Mo₂TiNa₂O₉ (space group #158) / r2SCAN, of the electrons alone, at long wavelengths / refractive index: 2.313 / double refraction: 0.167
NaTaO3 (space group R3c) / r2SCAN, of the electrons alone, at long wavelengths / refractive index: 2.146 / double refraction: 0.005
Na₅KTe₂F₂ (space group #123) / r2SCAN, of the electrons alone, at long wavelengths / refractive index: 1.914 / double refraction: 0.030
ZrHf₂S₆ (space group #162) / r2SCAN, of the electrons alone, at long wavelengths / refractive index: 2.680 / double refraction: 0.887
NaAlF4 (space group R-3m) / r2SCAN, of the electrons alone, at long wavelengths / refractive index: 1.313 / double refraction: 0.009
BaBe₂P₂O₈ (space group #15) / r2SCAN, of the electrons alone, at long wavelengths / refractive index: 1.586 / double refraction: 0.027 [measured: BaBe2P2O8 (minjiangite, P6/mmm): refractive index 1.602 (single crystal, at 589 nm, along c)]
ThGe₂O₆ (space group #155) / PBEsol, of the electrons alone, at long wavelengths / refractive index: 2.242 / double refraction: 0.027
AlNaGeO₄ (space group #82) / r2SCAN, of the electrons alone, at long wavelengths / refractive index: 1.581 / double refraction: 0.011
TlSbO₃ (space group #163) / r2SCAN, of the electrons alone, at long wavelengths / refractive index: 1.992 / double refraction: 0.038
Ca₅Si₂N₆ (space group #12) / r2SCAN, of the electrons alone, at long wavelengths / refractive index: 2.186 / double refraction: 0.052
LaSbO₂Se (space group #107) / r2SCAN, of the electrons alone, at long wavelengths / refractive index: 2.826 / double refraction: 0.201
MgClF (space group #129) / r2SCAN, of the electrons alone, at long wavelengths / refractive index: 1.641 / double refraction: 0.089
Ba₃Hf₃O₁₂B₂ (space group #189) / r2SCAN, of the electrons alone, at long wavelengths / refractive index: 1.910 / double refraction: 0.042
CuLuSe₂ (space group #10) / r2SCAN, of the electrons alone / refractive index: 2.909 / double refraction: 0.079
BiAsO₄ (space group #88) / r2SCAN, of the electrons alone, at long wavelengths / refractive index: 2.231 / double refraction: 0.036 [measured: refractive index 2.2 (tetrarooseveltite, scheelite type, at 589 nm, mean index)]
LiBF4 (space group Cmcm) / r2SCAN, of the electrons alone, at long wavelengths / refractive index: 1.356 / double refraction: 0.002
LaSr₂N₂Cl (space group #164) / r2SCAN, of the electrons alone, at long wavelengths / refractive index: 2.338 / double refraction: 0.198
Nd2Ti2O7 (space group P21/c) / r2SCAN, of the electrons alone, at long wavelengths / refractive index: 2.276 / double refraction: 0.110
KV₃O₁₂SeTe (space group #173) / r2SCAN, of the electrons alone, at long wavelengths / refractive index: 2.096 / double refraction: 0.231
TlCsO₂ (space group #140) / r2SCAN, of the electrons alone, at long wavelengths / refractive index: 1.935 / double refraction: 0.328
PbNaP (space group #160) / r2SCAN, of the electrons alone, at long wavelengths / refractive index: 3.221 / double refraction: 0.733
AgLuS₂ (space group #109) / r2SCAN, of the electrons alone / refractive index: 2.641 / double refraction: 0.132
monoclinic Li₂SO₄ / r2SCAN, of the electrons alone, at long wavelengths / refractive index: 1.481 / double refraction: 0.008 [measured: refractive index 1.465 (at 589 nm, sodium D line), size of the birefringence 0.01 (at 589 nm)]
TiCa₂BaO₅ (space group #71) / r2SCAN, of the electrons alone, at long wavelengths / refractive index: 2.087 / double refraction: 0.052